DFT results

Experimentally, LaS (Fm-3m) has a Debye temperature of 276 K (calorimetric, low-temperature specific heat). At the PBE level, rock salt LaS in Fm$\bar{3}$m, No. 225 shows an elastic constant C44 of 23.97 GPa, a Poisson's ratio (Hill average) of 0.285, a longitudinal speed of sound in a polycrystal of 4.923 km/s, a transverse speed of sound in a polycrystal of 2.701 km/s and an elastic Debye temperature of 305.1 K.

According to EAM (force field), WNi in R-3m has an elastic constant C44 of 42.14 GPa, a Poisson's ratio (Hill average) of 0.397, a longitudinal speed of sound in a polycrystal of 3.546 km/s, a transverse speed of sound in a polycrystal of 1.463 km/s and an elastic Debye temperature of 202.7 K.

At the MACE-MPA-0 (machine-learned potential) level, BCMn in P$\bar{6}$m2, No. 187 shows an elastic constant C44 of 57.71 GPa, a Poisson's ratio (Hill average) of 0.282, a longitudinal speed of sound in a polycrystal of 8.617 km/s, a transverse speed of sound in a polycrystal of 4.748 km/s and an elastic Debye temperature of 784.5 K.

According to PBEsol, Cd$_{2}$HgSe$_{3}$ in P3m1, No. 156 (remark: doubtful) has an elastic constant C44 of 12.09 GPa, a Poisson's ratio (Hill average) of 0.379, a longitudinal speed of sound in a polycrystal of 3.305 km/s, a transverse speed of sound in a polycrystal of 1.458 km/s and an elastic Debye temperature of 160.4 K.